Computed values

Calculations on ScGaBi₂O₆ (R3) with PBEsol (remark: doubtful: it includes the strain energy of another functional's geometry) yield a formation enthalpy of -2.0 eV atom⁻¹. Calculations on K₂AlBZrO₆ (R3m) with PBEsol (remark: doubtful: it includes the strain energy of another functional's geometry) yield a formation enthalpy of -2.6 eV atom⁻¹. Calculations on PbZnO₂ (P3₁21) with PBE yield a formation enthalpy of -1.1 eV atom⁻¹. Calculations on InGaAl₂O₆ (Cm) with SCAN (remark: doubtful: it includes the strain energy of another functional's geometry) yield a formation enthalpy of -2.6 eV atom⁻¹. With PBEsol, we obtain for Ti₃CN₂ (Immm) a formation enthalpy of -1.6 eV atom⁻¹. Calculations on a two-dimensional (2D) nanosheet of Pt₃Te₂SSe₃ with PET-OMat-S (machine-learned potential) yield a formation enthalpy of -0.4 eV atom⁻¹. Calculations on GeHfSiN₄ (P2₁/m) with LAK (remark: doubtful: it includes the strain energy of another functional's geometry) yield a formation enthalpy of -1.0 eV atom⁻¹. Calculations on TaMoCN (P3m1) with PBE yield a formation enthalpy of -0.4 eV atom⁻¹. Calculations on Ru₃Pt (Imm2) with r2SCAN yield a formation enthalpy of 0.1 eV atom⁻¹. Calculations on NaBiSO (I4₁md) with r2SCAN yield a formation enthalpy of -1.0 eV atom⁻¹. Calculations on CoCu₂ (C2/m) with PET-OMat-S (machine-learned potential) yield a formation enthalpy of 0.1 eV atom⁻¹. With optB88-vdW, we obtain for TaWTe4 (P-6m2) a formation enthalpy of -0.1 eV atom⁻¹. Calculations on Hf2CoAuSn2 (R3m) with LDA (remark: doubtful: it includes the strain energy of another functional's geometry) yield a formation enthalpy of -0.6 eV atom⁻¹. With WC, we obtain for Au₃CuIn₂ (P4mm) (remark: doubtful: it includes the strain energy of another functional's geometry) a formation enthalpy of -0.1 eV atom⁻¹. Calculations on a sheet of CaHBr (P4/nmm) (1 layer) with PBE+D3(BJ) yield a formation enthalpy of -1.5 eV atom⁻¹. Calculations on a sheet of Al4TeSeS2 with r2SCAN yield a formation enthalpy of -0.8 eV atom⁻¹. With vdW-DF-C09, we obtain for a two-dimensional (2D) nanosheet of alpha-molybdenum trioxide (Pnma) (1L nanosheet) a formation enthalpy of -2.0 eV atom⁻¹. With PET-MAD-S 1.6+D3(BJ) (machine-learned potential), we obtain for a sheet of Sb6SSe4Te4 (Cm) (1 layer) a formation enthalpy of -0.2 eV atom⁻¹. With PET-OMat-S (machine-learned potential), we obtain for Ti₂GeSi₃ (C2) a formation enthalpy of -0.5 eV atom⁻¹. With LDA, we obtain for a sheet of NbMoSe4 (Pmmn) (1 layer) (remark: doubtful: it includes the strain energy of another functional's geometry) a formation enthalpy of -0.7 eV atom⁻¹. As measured, SiC (F-43m) has a formation enthalpy of -62.7 kJ/mol, or -0.325 eV/atom (3C, 298 K). Calculations on 3C-silicon carbide (F4̄3m) with PBE+D3(BJ) (remark: doubtful: it includes the strain energy of another functional's geometry) yield a formation enthalpy of -0.3 eV atom⁻¹. Calculations on a sheet of MoPtS3Se (Pm) (1 layer) with rVV10 yield a formation enthalpy of -0.3 eV atom⁻¹. With PBE, we obtain for TaNbP₄ (Cm) a formation enthalpy of -0.7 eV atom⁻¹. With PBE, we obtain for YTaMo₃W (R3m) a formation enthalpy of 0.1 eV atom⁻¹. Calculations on CdHgCl₄ (C2/m) with PET-OMat-S+D3(BJ) (machine-learned potential) yield a formation enthalpy of -1.1 eV atom⁻¹. Experimentally, NiAl (Pm-3m) has a formation enthalpy of -132.6 kJ/mol (solution calorimetry). Calculations on NiAl (nickel monoaluminide) (R3̄m) with AM05 (remark: doubtful: it includes the strain energy of another functional's geometry) yield a formation enthalpy of -0.4 eV atom⁻¹. Calculations on MgZnO₂ (P4/mmm) with SevenNet-l3i5 (machine-learned potential) yield a formation enthalpy of -2.0 eV atom⁻¹. With PBEsol, we obtain for FeCo2Sn3 (Pmma) (remark: doubtful: it includes the strain energy of another functional's geometry) a formation enthalpy of -0.1 eV atom⁻¹. Calculations on Pt₃ZnS₄O₂ (Amm2) with WC (remark: doubtful: it includes the strain energy of another functional's geometry) yield a formation enthalpy of -0.5 eV atom⁻¹. With PBE, we obtain for VTa₂NbO₈ (Cmm2) a formation enthalpy of -2.6 eV atom⁻¹. With MACE-MPA-0 (machine-learned potential), we obtain for TaNb₂N₅ (Cmc2₁) a formation enthalpy of -0.9 eV atom⁻¹. With r2SCAN, we obtain for TiTaMo₂Si₈ (C222) a formation enthalpy of -0.4 eV atom⁻¹.